Crystal & Symmetry & observed & Method & Volume [Å³ per atom] \\
\hline
V₄Be₂C₅ & R-3m & - & r2SCAN & 8.4 \\
PbSnS₂ & P2₁/c & - & r²SCAN+rVV10 & 25.3 \\
Cs₄Al₂O₄(O₂) & C2/m & - & r²SCAN0 & 21.0 \\
Bi₂CoPdO₅ & P2/m & - & r²SCAN+U & 14.1 \\
WO₂ & P2₁2₁2₁ & WO2 (P21/c): volume = 11.09 Å³/atom (diffraction) & r²SCAN+U & 10.9 \\
V2PdAu2N & P-3m1 & - & r2SCAN & 13.6 \\
1T-GeS₂ & P-3m1 & GeS2 (I-42d): volume = 22.88 Å³/atom (diffraction) & rev-vdW-DF2 & 19.9 \\
BiSnTe & P-3m1 & - & r2SCAN & 32.9 \\
ZrV(BO3)2 & R-3 & - & r2SCAN & 10.1 \\
C15 LaOs2 & Fd-3m & volume = 19.29 Å³/atom (diffraction) & r2SCAN & 19.2 \\
Mn₃ScO₆ & P1 & - & r2SCAN & 10.4 \\
Cs2NaSb & R3m & - & r²SCAN+rVV10 & 43.5 \\
Nb₃Au & Pm-3n & volume = 17.73 Å³/atom (diffraction) & r2SCAN & 17.8 \\
ScIn₂S₄ & Imma & - & r²SCAN+rVV10 & 23.0 \\
Ca₃Pd₃Al & Cmcm & - & r2SCAN & 22.3 \\
MnRuSn & P2₁/m & - & r2SCAN & 16.4 \\
HfTi₂C₃ & P-3m1 & - & r2SCAN & 10.9 \\
NaLu₆Sn₂N₉ & P-31m & - & r²SCAN+rVV10 & 12.8 \\
SiF₂ & Cmcm & - & HSE06 & 19.5 \\
AgNi₂TeO₆ & P1 & - & r²SCAN+U & 11.3 \\
PbLa4SnS8 & I-4 & - & r2SCAN & 24.3 \\
wurtzite-stannite Cu₂CdGeS₄ & - & volume = 19.85 Å³/atom (diffraction) & r2SCAN & 19.8 \\
TiCoNi2H & P4/mmm & - & r2SCAN & 9.4 \\
pentlandite Co₉S₈ & - & volume = 14.39 Å³/atom (diffraction) & r2SCAN & 13.5 \\
paramontroseite VO₂ & Pnma & volume = 11.21 Å³/atom (diffraction) & r²SCAN+U & 10.7 \\
HfTiB2 & Pmc21 & - & r2SCAN & 11.8 \\
Tl₂ReTcS₄ & P1 & - & r²SCAN+rVV10 & 22.8 \\
In2O3 & C2/m & In2O3 (R-3c): volume = 12.61 Å³/atom (diffraction) & r2SCAN & 13.2 \\
Y₃O & R-3c & - & r2SCAN & 23.3 \\
Sr₂PtSb₂ & Cmc2₁ & - & r2SCAN & 30.5 \\
MgNiP2O7 & P1 & - & r²SCAN+U & 10.6 \\
Mo3Ir & Pm-3n & - & PBEsol & 15.1 \\